At the DFT (PBEsol) level, As2CrO6 [No. 162] (remark: doubtful) shows an energy of formation of -1.3 eV/atom.

At the DFT (PBE) level, the (11-20) surface plane of wurtzite cadmium monosulfide (4.1 Å slab) (remark: doubtful: it includes the strain energy of another functional's geometry) shows a surface energy of 0.4 J/m2.

According to HSE06@PBE, GaAlO3 [No. 148] has a computed smallest direct gap of 5.554 eV. Experimentally, GaAlO3 (alloy, R-3c) has a band gap of 6.45 eV (film, XPS energy-loss onset).

According to PET-OMAD-S (machine-learned potential), TiNb2TaAl8 [Cm] has a volume of 16 Å³/atom.

According to SevenNet-l3i5 (machine-learned potential), MgCdGa4O8 [No. 216] has a transverse speed of sound in a polycrystal of 3.205 km/s and an elastic Debye temperature of 475.7 K.

At the DFT (PBE) level, a neutral O vacancy (site 2 of 10) in Ta3NbO10 [Pm] (28-atom cell, from the pure elements) shows a defect formation energy of 5.5 eV.

According to DFT (r2SCAN), a neutral S vacancy in PbHgSTe [R3m] (32-atom cell, from the pure elements) has a defect formation energy of 1.0 eV.

According to DFT (PBE), a neutral Cs vacancy in elpasolite Cs2NaYF6 [Fm-3m] (30-atom cell) has a net spin moment of the cell of 1 μB and a largest spin moment on one atom of 0.076 μB.

At the rev-vdW-DF2 level, rock-salt PbSe [Fm-3m] shows a lattice constant a of 6.169 Å. Experiment gives PbSe (Fm-3m) a = 6.152 Å (rock-salt).

According to DFT (PBE), neutral V_{O} (3-fold site) in a sheet of palladium(II) selenite (20 atoms per supercell) has a height between the outermost atoms of 3.837 Å, a mean outward shift of the defect site's first shell of neighbours of -0.305 Å and a largest shift of a host atom of 0.398 Å.

At the MS2 level, HfTiBN [No. 160] (remark: doubtful: it includes the strain energy of another functional's geometry) shows an energy of formation of -1.2 eV/atom.

At the RPBE level, alpha-plumbous fluoride shows a computed band gap of 4.5 eV. Experimentally, PbF2 (phase not stated) has a band gap of 5.8 eV (300 K).

According to DFT (LDA), Hg substituting for In in InBi [F-43m] (1 in 16) has a density of states within about 0.4 eV of the Fermi level of 0.204 states/eV per atom.

According to DFT (LDA), Hf3TiSe8 [No. 12] has a computed band gap of 0.0 eV.

According to DFT (PBE), TaW [No. 65] has a lattice constant a of 3.240 Å, a lattice constant b of 4.628 Å, a lattice constant c of 4.541 Å, a density of 17.79 g/cm³, a mean distance to the nearest neighbour of 2.789 Å and a shortest distance between two atoms of 2.789 Å.

According to HSE06@PBE, neutral V_{O} (site 2 of 2) in silicon(IV) oxide [No. 70] (36 atoms per supercell) has a computed widest gap near the Fermi level of 6.751 eV and a computed gap between filled and empty levels of 6.751 eV. In experiments on undoped SiO2 (phase not stated), the band gap is 9.0 eV (300 K).

According to HSE06@PBE, the (001) surface plane of hafnium(IV) oxide [No. 61] (10.1 Å slab) has an ionization energy of 8.4 eV.

According to DFT (PBE), the (010) surface plane of SnSi2CGe2 [No. 44] (7.8 Å slab) has a work function of 4.5 eV.

According to WC, the (001) surface plane of MnFe2Ni3 [No. 10] (6.1 Å slab) has a net moment of 1.7 μB/atom.

At the HSE06@PBE level, the (0001) surface of α-Ga2O3 [R-3c] (4.5 Å film) shows an electron affinity of 3.4 eV. In the lab, Ga2O3 (C2/m) shows an electron affinity of 4 eV (approximate).

At the PET-OMat-S (machine-learned potential) level, La_{Gd} in CaCu5-type GdCo5 (on 1 of 6 sublattice sites) (remark: not the ground state) shows a substitution energy of 0.4 eV.

According to DFT (PBEsol), the (110) surface plane of CrZrN2 [No. 123] (6.6 Å slab) has a net moment of 0.8 μB/atom.

At the DFT (PBEsol) level, RuNiSi4 [P4/mmm] shows a volume of 14 Å³/atom.

At the DFT (PBEsol) level, C_{N} (next to 6 W) in W2MoN3 [No. 187] (+2% (0001) epitaxial strain, dopant fraction 1/12) shows a lattice constant a of 2.901 Å, a lattice constant c of 8.463 Å, a mean distance from the doped site to its 6 nearest neighbours of 2.185 Å and a change in volume per atom of -0.097 %.